Calculated properties

| crystal | symmetry | case | theory | remark | result | experiment |
|---|---|---|---|---|---|---|
| Ru8V | I4/mmm | - | GFN1-xTB (tight binding) | - | mean atomic volume 13 A^3/atom | - |
| As3Na2Pb4Rb2Sb | Cm | biaxially strained by +2% in the (001) plane | r2SCAN | doubtful | electron band mass 0.28 m₀ | - |
| MnRh | Pm-3m | up-up-down spin configuration | PBEsol+SOC | - | net magnetization 0.7 Bohr magnetons per atom | - |
| AsC2Mn4Ni | P-6m2 | (11-20) in-plane biaxial strain of +1.6%, no out-of-plane cell relaxation | HSE06 | - | theoretical energy gap 0.0 eV | - |
| Ba3FeO8Ru | R3m | - | LDA | - | DOS within ~0.4 eV of EF 0.564 states/eV per atom; spin polarisation in the vicinity of the Fermi level 25.61 %; maximum atom-resolved spin moment 2.510 Bohr magnetons | - |
| Cu4Ge2HgS2Se6Zn | Cm | biaxially strained by +1.5% in the (001) plane | SevenNet-l3i5+D3(BJ) (machine-learned potential) | - | mean atomic volume 22 A^3/atom | - |
| AlGa3PSb3 | R3m | biaxially strained by +0.5% in the (0001) plane | r2SCAN | - | unit-cell edge length a 4.257 Å; c-axis lattice parameter 41.31 Å; ρ 4.859 g/cc; average nearest-neighbor distance 2.551 Å; d_min(Al–first shell) 2.364 Å; d_max from Al to its first coordination shell 2.636 Å | - |
| Ag4Ru5 | I4/mmm | - | BLYP | - | DOS within ~0.2 eV of EF 0.880 states/eV per atom | - |
| Mg2Ni2Si3 | C2/m | -2% uniaxial strain along [100] | r2SCAN | - | d_max from Mg to its first coordination shell 3.031 Å; mean transverse strain ε_trans 0.345 % | - |
| F6Mg2Sr | C2/m | - | PBEsol | - | formation energy per atom -3.6 eV atom⁻¹ | - |
| SbScTe3 | Cmc21 | - | r²SCAN+rVV10 | doubtful: it includes the strain energy of another functional's geometry | formation energy per atom -0.8 eV atom⁻¹ | - |
| Co3Ni5Ti | Imm2 | - | r2SCAN | doubtful | DOS within ~0.2 eV of EF 0.902 states/eV per atom; spin polarisation in the vicinity of the Fermi level -67.40 %; maximum atom-resolved spin moment 1.832 Bohr magnetons | - |
| MoS3 | Pnma | biaxially strained by +2.4% in the (001) plane | r²SCAN+rVV10 | - | mean atomic volume 25 A^3/atom | - |
| NaHg2GaO4 | I-42m | - | PBEsol | - | elastic tensor component C44 27.78 GPa; ν_VRH 0.412; longitudinal sound speed in the polycrystalline material 3.608 km s⁻¹; polycrystalline shear wave velocity 1.396 km s⁻¹; Debye temperature (elastic) 189.9 K | - |
| Bi2O8SbTa | P2/c | - | SevenNet-l3i5+D3(BJ) (machine-learned potential) | - | mean atomic volume 16 A^3/atom | - |
| C4H5BrN2O | P-1 | at 1 GPa | r²SCAN+D3(BJ) | - | mean atomic volume 10 A^3/atom | C4H5BrN2O (P-1) at ambient pressure: volume 11.53 Å³/atom (293 K, diffraction) |
| Ga4S2SeTe | - | two-dimensional structure, uniaxial strain of +0.75% parallel to the shortest primitive vector | PBEsol | doubtful | electron affinity 4.1 eV | - |
| LiNi3 | I4/mmm | - | BEEF-vdW | - | net magnetization 0.3 Bohr magnetons per atom | - |
| MoPt4Ta | Pmmm | - | r2SCAN | - | DOS within ~0.2 eV of EF 0.549 states/eV per atom | - |
| LiNaTe2Zn | P3m1 | biaxially strained by +1.5% in the (0001) plane | PBEsol | - | mean atomic volume 26 A^3/atom | - |
| Co2CuTi3 | P4/mmm | - | HSE06 | - | mean atomic volume 13 A^3/atom | - |
| Ge11Sn | C222 | biaxially strained by -0.5% in the (010) plane | r2SCAN | - | mean atomic volume 24 A^3/atom | - |
| Na2CuSbS4 | Amm2 | +1.5% biaxial strain in the (001) plane | r2SCAN | doubtful | DOS within ~0.2 eV of EF 0.637 states/eV per atom; strain-induced change in total energy 1.288 meV atom⁻¹ | - |
| Zn3STe2 | Imm2 | - | Stillinger-Weber (force field) | - | mean atomic volume 25 A^3/atom | - |
| S2V | - | two-dimensional structure, at the lattice parameters of TaS2 | PBEsol | - | minimum optical phonon frequency ω_min at the Γ point (imaginary modes negative) 78.28 cm^-1 | - |
| GaNbO4 | C2/m | - | PBEsol | - | formation energy per atom -2.4 eV atom⁻¹ | - |
| Ba2Li3NiSi2 | P3m1 | - | optB86b-vdW | - | DOS within ~0.2 eV of EF 0.461 states/eV per atom | - |
| C3H6N8O6 | P-1 | at 1 GPa | LDA | - | theoretical energy gap 1.6 eV | - |
| CrAsSiO | Pmma | - | r2SCAN | - | DOS within ~0.2 eV of EF 0.394 states/eV per atom; spin polarisation in the vicinity of the Fermi level 9.36 %; maximum atom-resolved spin moment 2.955 Bohr magnetons | - |
| Se2Si | P21/c | uniaxial strain ∥ [010]: -3%, transverse dimensions constant | HSE06 | - | theoretical energy gap 3.1 eV | unstrained Se2Si (phase not stated): band gap 2.4 eV |
| ilmenite O3SnZn | - | - | MACE-MPA-0 (machine-learned potential) | - | mean atomic volume 12 A^3/atom | - |
| GeMnNi | P63/mmc | AFM ↑↓↑↓ | LDA (VWN) | - | net magnetization 0.0 Bohr magnetons per atom | - |